Simulation summary

crystal  symmetry  system  method  remark  result  measured
(0001) Ti$_2$Pd$_2$Sn surface  R-3m, #166  4.7 Å film  WC  -  DOS near E$_F$ (about ±0.2 eV) 1.007 states/eV per atom; near-E$_F$ spin polarization 28.34 %; max. atomic spin moment m$_s$ 0.428 μB  -
Cu$_3$NbSeTe$_3$  R3m, #160  Bi-for-Se substitution, 1 in 4  r2SCAN-L  doubtful: it includes the strain energy of another functional's geometry  substitution energy E$_{sub}$ 2.23 eV  -
AgGaTe2  P21/c  (010) surface, 4.1 Å film  HSE06  -  electron affinity 3.30 eV  -
SbAsO3  P21/c  sheet, 3 layers  HISS  -  electron affinity 1.58 eV  -
L12 Pd3Sn  Pm-3m  Sc substituting for Pd, 1 in 24  r2SCAN  -  a-axis lattice constant 4.024 Å; ⟨d$_{NN}$⟩ (dopant site, 12-fold coordination) 2.861 Å; relative change in mean atomic volume 1.131 %  -
Nb$_2$V$_3$Rh  P6$_3$/mmc, #194  Zr-for-Nb substitution, 1 in 12  r2SCAN  -  DOS near E$_F$ (about ±0.4 eV) 0.984 states/eV per atom  -
Zr8Ga2BC  P422  -  r2SCAN  -  DOS near E$_F$ (about ±0.4 eV) 0.934 states/eV per atom; ΔH$_{mix}$ relative to Zr$_4$GaB (P4/mcc) and Zr$_4$GaC (P4/mcc) 4.150 meV atom⁻¹  -
Ga$_2$PSb  I-42d, #122  S-for-P substitution, 1 in 10  SCAN+rVV10  doubtful: it includes the strain energy of another functional's geometry  substitution energy E$_{sub}$ 0.51 eV  -
GaSF  P3m1  sheet, 4 layers  PBEsol+D3+SOC  -  calculated band gap 0.00 eV  -
(1 1 0) FeCu$_8$ surface  I4/mmm, #139  10.7 Å film  PBEsol  not the ground state  WF 4.69 eV  -
CsCaInBr6  P312  K substituting for Cs, 1 in 6  SG4  doubtful: it includes the strain energy of another functional's geometry  substitution energy E$_{sub}$ 0.35 eV  -
TaCrGaC  P-6m2, #187  neutral Ga antisite on the Cr site, 32-atom cell, from the pure elements  r2SCAN  -  formation enthalpy 2.00 eV  -
Ta$_2$NbW$_3$C$_6$  Cm, #8  neutral W vacancy (site 3 of 3), 24-atom cell  r2SCAN  -  average nearest-neighbor outward relaxation at the defect site 0.162 Å; greatest distance moved by any host atom 0.185 Å  -
Ag$_3$In  Pmmn, #59  -  OFR2  -  DOS near E$_F$ (about ±0.2 eV) 0.311 states/eV per atom  -
FeSi2  Cmce  Mn substituting for Fe (site 1 of 2), 1 in 8  PBEsol  -  total spin moment per cell 1 μB; max. atomic spin moment m$_s$ 0.837 μB  -
(11-20) Th$_2$N$_2$Se surface  P-3m1, #164  6.0 Å film  mBEEF  -  electron affinity 2.46 eV  -
Bi$_5$SbSe$_2$Te$_7$  P1, #1  -  r2SCAN+D3(BJ)  -  a-axis lattice constant 4.311 Å; b-axis length 11.42 Å; cell parameter along the c axis 11.50 Å  -
TaTe$_2$ (tantalum ditelluride)  P-6m2, #187  -  HSE06+D3(BJ)  -  calculated band gap 0.00 eV  TaTe2 (C2/m): band gap = 0 eV (metallic, no gap)
Bi$_6$Cu$_2$SiGeSe$_{14}$  P3, #143  -  PBEsol  -  E$_{form}$ -0.31 eV atom⁻¹  -
Zn6Se5Te  P3m1  Cl substituting for Se (site 1 of 5), 5% Cl  HSE06  -  calculated width of the largest electronic gap close to E$_F$ 1.224 eV; calculated highest occupied to lowest unoccupied eigenvalue gap 0.000 eV  -
IrPdNi4Ge4Si2  I4mm  -  LDA  -  volume per atom 13.4 Å³ per atom  -
(1 0 0) Ba$_4$SbBiO surface  I4mm, #107  13.0 Å film  PBEsol  -  calculated band gap 0.00 eV  -
Mg$_2$Mo$_3$O$_8$  P6$_3$mc, #186  In-for-Mo substitution, 1 in 6  SOGGA11  doubtful: it includes the strain energy of another functional's geometry  substitution energy E$_{sub}$ 3.10 eV  -
WAl$_5$  P6$_3$22, #182  -  LDA  -  DOS near E$_F$ (about ±0.4 eV) 0.200 states/eV per atom  -
beta-ditantalum nitride  -  Sr-for-Ta substitution, 1 in 18  PBEsol  -  DOS near E$_F$ (about ±0.4 eV) 0.329 states/eV per atom  -
PdCu2Se4  Imma  neutral Pd vacancy, 28-atom cell, from the pure elements  HSE06  doubtful: it includes the strain energy of another functional's geometry  formation enthalpy 1.50 eV  -
zircon-type scandium vanadate  -  Pb-for-Sc substitution, 1 in 6  PBEsol  doubtful  total spin moment per cell 0.327 μB; max. atomic spin moment m$_s$ 0.064 μB  -
(1 0 0) EuZn$_2$Sn$_2$ surface  P4/nmm, #129  9.1 Å film  PBEsol  -  calculated band gap 0.00 eV  -
(0 0 1) BaNiSi surface  Cmce, #64  7.5 Å film  PBEsol  -  surface energy γ 1.24 J/m²  -
GeSb$_2$Te$_4$ (GST124)  R3m, #160  Ru-for-Ge substitution, 1 in 4  r2SCAN+rVV10  doubtful  cell parameter along the c axis 42.78 Å  -
Ca$_6$Ag$_5$PdAl$_9$  P-1, #2  middle pair  PET-OMat-S (machine-learned potential)  -  defect pairing energy (negative when pairing is favourable) -0.045 eV  -
(0 0 1) NiZnAs surface  P4/nmm, #129  22.1 Å film  HSE06  -  calculated band gap 0.00 eV  -